{"formula": "Mg2LiNaF6", "sg": "Amm2", "case": "biaxial ε_∥ = -2%, (100) plane", "xc": "PBEsol", "energy relative to the unstrained cell [meV/atom]": 4.636, "mean in-plane stress, positive in tension [GPa]": -3.026}
{"formula": "Ni2CoFeSi8", "sg": "Cm", "xc": "GFN1-xTB (tight binding)", "volume [Å³ per atom]": 14}
{"formula": "CoIrSi2", "sg": "Pmn21", "xc": "r2SCAN", "density of states within about 0.2 eV of the Fermi level [states/eV per atom]": 0.370}
{"formula": "BeZnS2", "sg": "R3m", "xc": "LDA", "hole mass (harmonic mean over directions) [m_e]": 0.459}
{"formula": "Hg2CdTe3", "sg": "P3m1", "xc": "Stillinger-Weber (force field)", "volume [Å³ per atom]": 34}
{"formula": "In2CuPS2", "sg": "I-4m2", "case": "under 1.5 GPa pressure", "xc": "PBEsol", "change in volume [%]": -1.985}
{"formula": "In2GaAlAs4", "sg": "Cm", "xc": "PBE+D3", "remark": "doubtful: the gap is so narrow that the bands may be crossed or inverted", "calculated smallest direct gap [eV]": 0.032}
{"formula": "ScSbTe3", "case": "sheet", "xc": "PBEsol+SOC", "remark": "doubtful", "electron affinity [eV]": 3.8}
{"formula": "PtCo7Fe2", "sg": "P3m1", "xc": "PBE", "density [g/cm³]": 10.19, "mean distance to the nearest neighbour [Å]": 2.479, "lattice constant a [Å]": 2.563, "lattice constant c [Å]": 20.61, "mean distance from the Pt site to its 12 nearest neighbours [Å]": 2.627}
{"formula": "MgZnO2", "sg": "Fd-3m", "xc": "LDA", "energy relative to the R-3m order [meV/atom]": 0.320}
{"formula": "CuAg2Co5", "sg": "P3m1", "case": "biaxial ε_∥ = -0.75%, (0001) plane", "xc": "EAM (force field)", "volume [Å³ per atom]": 13}
{"formula": "Sc2InAl2N5", "sg": "R-3m", "case": "-3.6% biaxial strain in the (11-20) plane, other dimensions held", "xc": "PBE", "mean distance to the nearest neighbour [Å]": 2.083, "shortest distance from Sc to its first shell of neighbours [Å]": 2.157, "longest distance from Sc to its first shell of neighbours [Å]": 2.185}
{"formula": "half-Heusler SnPdZr", "xc": "r2SCAN", "remark": "doubtful: the cell isn't fully relaxed", "bulk modulus [GPa]": 130}
{"formula": "Al6Cu6Lu", "sg": "Immm", "case": "biaxial ε_∥ = -1.6%, (001) plane", "xc": "PBE", "lattice constant a [Å]": 4.996, "lattice constant b [Å]": 8.438, "lattice constant c [Å]": 8.794, "density [g/cm³]": 6.434, "mean distance to the nearest neighbour [Å]": 2.567, "shortest distance from Cu to its first shell of neighbours [Å]": 2.497}
{"formula": "zincblende SiGe", "case": "biaxial ε_∥ = -0.75%, (001) plane", "xc": "PET-MAD-S 1.6 (machine-learned potential)", "volume [Å³ per atom]": 21}
{"formula": "In2AlPAs2", "sg": "Cm", "case": "at 8 GPa", "xc": "PBE", "hole mass (harmonic mean over directions) [m_e]": 0.171}
{"formula": "TaTi3Si8", "sg": "Pmm2", "xc": "RPBE", "formation energy [eV per atom]": -0.5}
{"formula": "zinc metasilicate", "sg": "C2/m", "case": "uniaxial [010] strain of -1.5%", "xc": "PW91", "volume [Å³ per atom]": 10, "experiment": "unstrained ZnSiO3 (C2/c): volume = 11.05 Å³/atom (diffraction)"}
{"formula": "TiHfGe2Si2", "sg": "F222", "case": "uniaxial [100] strain of -1%", "xc": "PBEsol", "volume [Å³ per atom]": 16}
{"formula": "NaBr", "sg": "Fm-3m", "case": "on the lattice of AgBr", "xc": "r2SCAN+D3(BJ)", "mean electron effective mass [electron masses]": 0.32}
{"formula": "LiAsF6", "sg": "R-3", "xc": "PBE", "mean electron effective mass [electron masses]": 1.28}
{"formula": "zirconium(IV) silicate", "sg": "F-43m", "case": "cell parameters taken from GeSiO4", "xc": "PBE", "remark": "doubtful", "hole mass (harmonic mean over directions) [m_e]": 2.886}
{"formula": "zinc monoselenide", "xc": "SevenNet-l3i5 (machine-learned potential)", "volume [Å³ per atom]": 24, "experiment": "volume = 22.55 Å³/atom (diffraction)"}
{"formula": "ZnK6Se4", "sg": "P63mc", "case": "biaxial ε_∥ = -0.75%, (0001) plane", "xc": "PBE", "mean electron effective mass [electron masses]": 0.28}
{"formula": "matlockite-type CaFI", "xc": "PBEsol", "bulk modulus [GPa]": 21}
{"formula": "AlRu2BiO6", "sg": "R3", "xc": "PET-OMat-S (machine-learned potential)", "volume [Å³ per atom]": 12}
{"formula": "IrBi3", "sg": "Im-3", "xc": "PET-OMat-S (machine-learned potential)", "longitudinal speed of sound in a polycrystal [km/s]": 3.307, "transverse speed of sound in a polycrystal [km/s]": 1.801, "elastic Debye temperature [K]": 193.3}
{"formula": "rock-salt TiN", "sg": "Fm-3m", "case": "+0.75% biaxial strain in the (001) plane", "xc": "PET-OMAD-S (machine-learned potential)", "volume [Å³ per atom]": 9, "experiment": "unstrained TiN (Fm-3m): volume = 9.49 Å³/atom (diffraction)"}
{"formula": "MnPd", "sg": "P4/mmm", "xc": "PBE", "remark": "doubtful: it includes the strain energy of another functional's geometry", "formation energy [eV per atom]": -0.3}
{"formula": "Ga8NAs4Sb3", "sg": "P3m1", "xc": "LDA", "formation energy [eV per atom]": -0.1}
{"formula": "1T-platinum ditelluride", "xc": "optB88-vdW", "remark": "doubtful: it relaxed to a cell whose proportions differ from the given one's by over 8%", "volume [Å³ per atom]": 27, "experiment": "volume = 24.43 Å³/atom (diffraction)"}
{"formula": "Mn4N", "sg": "Pm-3m", "case": "+2.4% biaxial strain in the (111) plane, other dimensions held", "xc": "PBEsol", "remark": "doubtful", "net magnetic moment [μB per atom]": 0.3, "experiment": "unstrained Mn4N (ε, Pm-3m): saturation moment per atom = 0.234 μB (77 K)"}